First-principles data

r²SCAN run on C₄H₆N₆O₃ (space group C2/c), (001) plane strained biaxially by +1.2% (remark: doubtful) finished: hole mass (harmonic mean over directions) = 4.719 m_e
r²SCAN run on 2H-WSe₂ finished: hole mass (harmonic mean over directions) = 0.842 m_e, median energy of the optical transitions = 4.320 eV; vs experimental value: WSe2 (monolayer, P63/mmc): hole mass 0.45 m_e (monolayer, temperature dependence of Shubnikov-de Haas oscillation amplitude)
rVV10 run on 2H-WS₂, +3.6% shear, axes [112̄0] and [11̄00] finished: hole mass (harmonic mean over directions) = 0.675 m_e, energy relative to the unstrained cell = 6.522 meV/atom, shear stress = 3.115 GPa; vs experimental value: WS2 (single layer, P63/mmc): hole mass 0.39 m_e (monolayer, film, 300 K, parabolic fit of ARPES bands)
r2SCAN+SOC run on cadmium tungsten nitride CdWN₂ (space group P6₃/mmc), with the lattice vectors of ZnWN₂ finished: hole mass (harmonic mean over directions) = 0.784 m_e
r²SCAN run on KLaZr2O6 (space group P4/mmm) (remark: doubtful) finished: hole mass (harmonic mean over directions) = 1.605 m_e
r²SCAN run on YSc2Al2N5 (space group C2/m), +1% biaxial strain in the (001) plane finished: hole mass (harmonic mean over directions) = 0.478 m_e, energy relative to the unstrained cell = 3.102 meV/atom, mean in-plane stress, positive in tension = 4.714 GPa
PBEsol+D3(BJ) run on montroydite (HgO) (space group Pnma), +1.5% uniaxial strain along [100], other dimensions held (remark: doubtful: it relaxed to a cell whose proportions differ from the given one's by over 8%) finished: hole mass (harmonic mean over directions) = 1.628 m_e, energy relative to the unstrained cell = 1.471 meV/atom, uniaxial stress, positive in tension = 2.096 GPa
GGA-PBEsol run on magnesium indium aluminum telluride MgInAlTe₄ (space group I4̄) finished: hole mass (harmonic mean over directions) = 0.275 m_e, shear modulus (Hill average) = 15.04 GPa, Young's modulus (Hill average) = 38.16 GPa, elastic constant C11 = 38.68 GPa, elastic constant C12 = 20.85 GPa
LDA run on Cs₂CoSeSF (space group Cm) (remark: doubtful) finished: hole mass (harmonic mean over directions) = 2.539 m_e
LDA run on C₄H₉PO₄S (space group Pc), uniaxially strained by +3% along [001] finished: hole mass (harmonic mean over directions) = 1.800 m_e
AM05 run on cesium potassium silver antimonide Cs₃K₂AgSb₂ (space group R3̄m), (101̄0) plane strained biaxially by -2.4% finished: hole mass (harmonic mean over directions) = 1.151 m_e
r²SCAN run on CdI2-type SiS2 (space group P-3m1), at 8 GPa finished: hole mass (harmonic mean over directions) = 0.478 m_e